{"compound": "Ga7P4As2Sb", "space_group": "R3m", "system": "In substituting for Ga (site 3 of 7), 1 in 21", "method": "HSE", "computed maximum gap around the Fermi energy [eV]": 0.577, "computed HOMO-LUMO energy gap ΔEHL [eV]": 0.577}
{"compound": "Co3Si", "space_group": "Cmcm", "system": "(001) face, t_film = 10.9 Å", "method": "GGA-PBEsol", "E_surf [J/m²]": 2.87}
{"compound": "Ni5Ge", "space_group": "Cmme", "system": "(110) face, t_film = 6.0 Å", "method": "BEEF-vdW", "near-Fermi-level density of states (DOS, window half-width ≈ 0.2 eV) [states/eV per atom]": 1.467, "spin polarization ratio near the Fermi energy [%]": -59.53, "highest spin moment of any atom [Bohr magnetons]": 0.513}
{"compound": "L12 NbRu3", "space_group": "Pm-3m", "system": "Pd substituting for Ru, 1 in 24", "method": "r²SCAN", "substitution energy E_sub [eV]": -0.38}
{"compound": "MnFeGa2", "space_group": "P4/mmm", "method": "SOGGA", "near-Fermi-level density of states (DOS, window half-width ≈ 0.4 eV) [states/eV per atom]": 0.702, "spin polarization ratio near the Fermi energy [%]": -44.50, "highest spin moment of any atom [Bohr magnetons]": 2.672}
{"compound": "Hf2BaO5", "space_group": "C2/m", "system": "O-site S (S(O)) (site 5 of 8), 1 out of 30", "method": "SevenNet-0 (machine-learned potential)", "substitution energy E_sub [eV]": 3.09}
{"compound": "Bi2SnAs2S7", "space_group": "Cm", "method": "GGA-PBEsol", "remark": "doubtful: the gap is so narrow that the bands may be crossed or inverted", "computed E_gap [eV]": 0.08}
{"compound": "SnPbSSe", "space_group": "Pm", "method": "r²SCAN+rVV10", "unit-cell edge length a [Å]": 4.424, "unit cell dimension b [Å]": 4.139, "c-axis length [Å]": 11.63}
{"compound": "LaLiGe2", "space_group": "Pnma", "method": "GGA-PBEsol", "V/N [Å³/atom]": 20.9, "measured": "volume = 21.35 Å³/atom (200 K, diffraction)"}
{"compound": "Ga4Ni8V3Zr", "space_group": "Pm-3m", "method": "GGA-PBEsol", "near-Fermi-level density of states (DOS, window half-width ≈ 0.4 eV) [states/eV per atom]": 0.876, "enthalpy of mixing ΔH_mix from the Fm-3m end members VNi2Ga and ZrNi2Ga [meV/atom]": 6.903}
{"compound": "WMo2Cr", "space_group": "F-43m", "system": "(110) surface, 8.7 Å film", "method": "LDA", "remark": "doubtful", "work function Φ [eV]": 4.64}
{"compound": "Cu4Pt6WMo", "space_group": "I4/mmm", "method": "SevenNet-0 (machine-learned potential)", "modulus of rigidity (Hill average) [GPa]": 54.59, "polycrystalline Young's modulus (Hill) [GPa]": 151.8, "frequency of the highest optical mode at Γ in the computed cell [cm^-1]": 192.8, "enthalpy of mixing ΔH_mix from the P4/mmm end members MoPt3Cu2 and WPt3Cu2 [meV/atom]": 4.945, "ν_VRH": 0.390, "longitudinal sound velocity vl (polycrystalline) [km/s]": 4.313}